Crystal  Symmetry  System  Functional  Remark  Result  expt.
Al1 B4 Nb1  #47  +2.4% (100) biaxial strain  DFT-LDA  -  density of states within about 0.2 eV of the Fermi level 0.227 states/eV per atom  -
CoNiSi4  P4/mmm  -  LAK  -  density of states within about 0.2 eV of the Fermi level 0.181 states/eV per atom  -
CrWN2  Pmm2  -1% uniaxial strain along [010]  PW91  -  density of states within about 0.2 eV of the Fermi level 0.614 states/eV per atom; mean Fermi velocity 3.393 10⁵ m/s  -
Y2AuO4  I4/mmm  -  PBE+U  doubtful  density of states within about 0.2 eV of the Fermi level 0.059 states/eV per atom  -
O5 Rb2 Sn2  #123  uniaxial strain ∥ [100]: +1.2%  DFT (PBE)  -  density of states within about 0.2 eV of the Fermi level 0.103 states/eV per atom; energy relative to the unstrained cell 0.450 meV/atom; uniaxial stress, positive in tension 0.799 GPa  -
C5 Ti4 W1  #166  -  PW91  -  density of states within about 0.2 eV of the Fermi level 0.248 states/eV per atom  -
alpha-titanium  -  -  DFT (PBEsol)  -  density of states within about 0.2 eV of the Fermi level 1.065 states/eV per atom; mean Fermi velocity 2.757 10⁵ m/s; Drude plasma energy (mean over directions) 3.971 eV; Drude plasma energy (in the basal plane) 3.939 eV; Drude plasma energy (along c) 4.035 eV; resistivity times mean free path, ρλ (mean over directions) 11.25 10⁻¹⁶ Ω m²  plasma energy 2.52 eV (Drude fit by eye to infrared optical constants)
Mo2 Nb1 P4 Ta1  #25  -  DFT (PBEsol)  -  density of states within about 0.2 eV of the Fermi level 0.421 states/eV per atom  -
Pt1 Se4 Ti1  #12  -  rev-vdW-DF2  -  density of states within about 0.2 eV of the Fermi level 0.297 states/eV per atom  -
C3 Hf2 Ti1  #139  -  DFT-LDA  -  density of states within about 0.2 eV of the Fermi level 0.142 states/eV per atom  -
breithauptite (nickel antimonide)  #194  -0.75% (0001) biaxial strain  DFT (PBE)  -  density of states within about 0.2 eV of the Fermi level 0.538 states/eV per atom; mean Fermi velocity 6.507 10⁵ m/s; energy relative to the unstrained cell 1.050 meV/atom; mean in-plane stress, positive in tension -1.514 GPa  -
Mo1 Ni1  #221  at the lattice parameters of NiFe  DFT (r2SCAN)  -  density of states within about 0.2 eV of the Fermi level 1.233 states/eV per atom; mean Fermi velocity 3.994 10⁵ m/s; largest spin moment on one atom 0.003 μB  -
Cr1 O6 Pb1 Sr2  #225  -  DFT-LDA  -  density of states within about 0.2 eV of the Fermi level 0.525 states/eV per atom; spin polarisation near the Fermi level 98.51 %; largest spin moment on one atom 1.799 μB  -
Ge1 Pt3 Si3 Zr1  #6  -1% (001) biaxial strain  vdW-DF-cx  -  density of states within about 0.2 eV of the Fermi level 0.459 states/eV per atom  -
Au1 Zn2  #139  under uniaxial strain of +2.25% in the [110] direction, other dimensions fixed  LAK  -  density of states within about 0.2 eV of the Fermi level 0.247 states/eV per atom; mean Fermi velocity 12.67 10⁵ m/s  -
Pd2NiPtGe4  Pm  -  DFT (PBEsol)  -  density of states within about 0.2 eV of the Fermi level 0.284 states/eV per atom  -
Se4 Sn1 Ta1  -  ultrathin sheet, uniaxial strain of +3% parallel to the shortest primitive vector, no Poisson relaxation  DFT (PBE)  -  density of states within about 0.2 eV of the Fermi level 0.448 states/eV per atom; energy relative to the unstrained cell 5.771 meV/atom; uniaxial stress, positive in tension 1.386 N/m  -
Ag1 Nb1  #123  -1.5% (001) biaxial strain  DFT (PBEsol)  -  density of states within about 0.2 eV of the Fermi level 0.831 states/eV per atom; mean Fermi velocity 5.888 10⁵ m/s; energy relative to the unstrained cell 6.108 meV/atom; mean in-plane stress, positive in tension -4.191 GPa  -
HfW  Cmmm  -  DFT (r2SCAN)  -  density of states within about 0.2 eV of the Fermi level 1.107 states/eV per atom; mean Fermi velocity 5.145 10⁵ m/s; shear modulus (Hill average) 63.47 GPa; Young's modulus (Hill average) 171.3 GPa; Poisson's ratio (Hill average) 0.350; longitudinal speed of sound in a polycrystal 4.071 km/s  -
Mo1 N2 Zr1  #156  at the lattice parameters of TiMoN₂  SCAN  -  density of states within about 0.2 eV of the Fermi level 0.436 states/eV per atom; mean Fermi velocity 2.463 10⁵ m/s  -
N3 Nb1 Ta1 Ti1  #44  under uniaxial strain of +1% in the [010] direction, other dimensions fixed  DFT (PBE)  -  density of states within about 0.2 eV of the Fermi level 0.431 states/eV per atom; energy relative to the unstrained cell 1.836 meV/atom; uniaxial stress, positive in tension 6.364 GPa  -
B2 HfOs  -  -2% (111) biaxial strain  DFT (PBE)  -  density of states within about 0.2 eV of the Fermi level 0.146 states/eV per atom; energy relative to the unstrained cell 17.36 meV/atom; mean in-plane stress, positive in tension -8.272 GPa  -
zinc-blende NiO  F-43m  -  DFT (PBEsol)  -  density of states within about 0.2 eV of the Fermi level 0.941 states/eV per atom; mean Fermi velocity 2.684 10⁵ m/s; spin polarisation near the Fermi level -40.11 %; shear modulus (Hill average) 21.38 GPa; Young's modulus (Hill average) 61.44 GPa; elastic constant C11 173.9 GPa  NiO (Fm-3m): shear modulus 84 GPa (298 K, fully dense), Young's modulus 231.9 GPa (single crystal, 298 K)
BiInO2Se  I4mm  -  DFT-LDA  -  density of states within about 0.2 eV of the Fermi level 0.175 states/eV per atom  -
MgSiPAs  R3m  -  LAK  -  density of states within about 0.2 eV of the Fermi level 0.159 states/eV per atom; mean Fermi velocity 2.654 10⁵ m/s  -
Bi1 La1 O6 Ti2  #123  -  PW91  -  density of states within about 0.2 eV of the Fermi level 0.612 states/eV per atom  -
Si2CGe  Cm  -  DFT (PBEsol)  doubtful: the k-mesh, or the interpolation on it, may be too coarse  density of states within about 0.2 eV of the Fermi level 0.142 states/eV per atom  -
Au1 Co1 Sn8  #21  at the lattice parameters of PdAuSn₈  DFT (PBE)  -  density of states within about 0.2 eV of the Fermi level 0.399 states/eV per atom  -
Hg2 I1 P1  #156  -  DFT (PBEsol)  -  density of states within about 0.2 eV of the Fermi level 0.291 states/eV per atom; mean Fermi velocity 6.422 10⁵ m/s  -
HoPtSb  F-43m  -  DFT (r2SCAN)  -  density of states within about 0.2 eV of the Fermi level 2.030 states/eV per atom; mean Fermi velocity 0.935 10⁵ m/s; spin polarisation near the Fermi level -89.36 %; largest spin moment on one atom 3.646 μB  -
Nb1 S1 Se1  -  ultrathin sheet, isotropic in-plane strain of +2%  DFT-LDA  -  density of states within about 0.2 eV of the Fermi level 0.946 states/eV per atom  -
GaB3N2Sb2  Pmm2  -  DFT-LDA  -  density of states within about 0.2 eV of the Fermi level 0.105 states/eV per atom  -